DFT results

## BeLa₂As₂Te [P-6m2]
DFT-r2SCAN results
calculated band gap: 1.6 eV

## NbPF [P-6m2]
PBE+D3(BJ) results
density ρ: 5.138 g/cm³
mean nearest-neighbor separation: 2.411 Å
unit-cell parameter a: 2.889 Å
unit-cell parameter c: 12.78 Å
⟨dNN⟩ (F site, 3-fold coordination): 2.230 Å

## ReO3-type WO₃, -1% uniaxial strain along [110]
PET-OMAD-S (machine-learned potential) results
cell volume per atom: 14 Å³ per atom
experimental value: unstrained WO3 (P21/c): volume 13.24 Å³/atom (diffraction)

## 2H-CuAlO2 [P63/mmc], -1.2% biaxial strain in the (0001) plane
DFT-PBE results
lattice strain Δd/d0 of the (0001) planes: 0.374 %

## NbW₂MoSi₈ [P2/m], +1% biaxial strain in the (010) plane
DFT (LDA) results
N(E) within ~0.4 eV of EF: 0.215 states/eV per atom
mean in-plane normal stress in the tension-positive convention: 4.206 GPa

## Cs₂Mg₅Sn₃ [I4/mmm]
DFT (LDA) results
remark: doubtful
N(E) within ~0.2 eV of EF: 0.208 states/eV per atom

## YScAl₂O₆ [P-3m1]
DFT-PBEsol results
mh* (harmonic average over directions): 1.143 mₑ

## MgMn₅S₃Se₃ [P3m1], +3% biaxial strain in the (10-10) plane, other dimensions held
DFT-PBE results
largest on-site spin moment: 4.427 μ_B
elastic strain energy: 14.95 meV per atom
mean in-plane normal stress in the tension-positive convention: 3.209 GPa

## Al5InN6 [P31m]
DFT-PBEsol results
unit-cell parameter a: 5.505 Å
unit-cell parameter c: 5.110 Å
density ρ: 4.133 g/cm³
mean nearest-neighbor separation: 1.908 Å

## AgInO₂ [P3m1], at 4 GPa
revPBE results
N(E) within ~0.2 eV of EF: 0.357 states/eV per atom
mean carrier speed at the Fermi energy: 1.236 10⁵ m/s

## MoCrS2Se2 [P3m1], -2.4% biaxial strain in the (0001) plane
vdW-DF-C09 results
calculated direct gap Eg,dir: 0.805 eV

## HfSeS [P-3m1], +3% biaxial strain in the (0001) plane, other dimensions held
PET-MAD-S 1.6+D3(BJ) (machine-learned potential) results
elastic strain energy: 19.24 meV per atom
mean in-plane normal stress in the tension-positive convention: 4.098 GPa

## KPCO [R3m]
SevenNet-0 (machine-learned potential) results
cell volume per atom: 32 Å³ per atom

## VAl₃O₆ [R3], -2% biaxial strain in the (0001) plane
DFT-PBE results
remark: doubtful
elastic strain energy: 11.48 meV per atom

## InGaP₂ [P3m1], -2% uniaxial strain along [1-100]
DFT-PBE results
cell volume per atom: 23 Å³ per atom

## Sn₂S₃Se, two-dimensional structure, +6% uniaxial strain along a shortest lattice vector
MACE-MPA-0 (machine-learned potential) results
elastic strain energy: 22.83 meV per atom
in-plane uniaxial stress (+ tensile, − compressive): 2.829 N/m

## PbTiS₃ [R3m], +2% uniaxial strain along [11-20]
DFT (LDA) results
cell volume per atom: 21 Å³ per atom

## ZrTiGe₂ [Pmma]
MACE-MPA-0 (machine-learned potential) results
remark: doubtful
bulk modulus K: 132 GPa

## In2GaP3 [Imm2]
vdW-DF2 results
cell volume per atom: 27 Å³ per atom

## BiAs₃Se₂Te₄, two-dimensional structure, on the lattice of BiSb3Se2Te4
PET-MAD-S 1.6 (machine-learned potential) results
minimum optical phonon frequency ω_min at the Γ point (imaginary modes negative): -70.89 cm⁻¹

## Li₂S [Fm-3m], on the lattice of Li2Se
PBE+D3(BJ) results
calculated direct gap Eg,dir: 3.872 eV

## Co3Pd3In2Sb2 [Pmm2]
PET-OMat-S (machine-learned potential) results
remark: without LO-TO splitting
highest phonon wavenumber at q = 0 (without LO–TO splitting): 298 cm⁻¹

## ScTaAl₂ [Pmn2₁]
DFT-PBEsol results
unit-cell parameter a: 3.769 Å
lattice parameter b: 7.461 Å
unit-cell parameter c: 5.222 Å
density ρ: 6.329 g/cm³
mean nearest-neighbor separation: 2.637 Å
shortest Ta–neighbor distance in the first coordination shell: 2.680 Å

## tetragonal LaC₂
PW91 results
cell volume per atom: 17 Å³ per atom
experimental value: volume 16.95 Å³/atom (diffraction)

## SnTiSi₂O₈ [Pmmm]
MACE-MPA-0 (machine-learned potential) results
remark: without LO-TO splitting
highest phonon wavenumber at q = 0 (without LO–TO splitting): 866 cm⁻¹

## Mg₂Cd₂P₂BrCl [C2], +1.5% uniaxial strain along [010]
DFT-PBE results
cell volume per atom: 29 Å³ per atom

## AuInSn [Amm2], -2% uniaxial strain along [001]
DFT-PBEsol results
N(E) within ~0.4 eV of EF: 0.370 states/eV per atom
elastic strain energy: 1.945 meV per atom
uniaxial stress (tension positive): -0.918 GPa

## InBN2 [P3m1]
DFT-PBEsol results
calculated direct gap Eg,dir: 0.815 eV

## PdTe₂ [Pa-3]
DFT-PBEsol results
cell volume per atom: 24 Å³ per atom
experimental value: PdTe2 (P-3m1): volume 23.90 Å³/atom (113 K, diffraction)

## rutile SnO₂ [P4₂/mnm], +3% biaxial strain in the (001) plane, other dimensions held
DFT (LDA) results
mean in-plane normal stress in the tension-positive convention: 10.60 GPa

## Rb₃PtMnO₄ [Cmcm]
PBE+U results
net magnetization: 0.0 Bohr magnetons per atom

## PtS₂, two-dimensional structure, on the lattice of PtSe2
DFT-HSE06 results
E_vac − E_CBM: 4.7 eV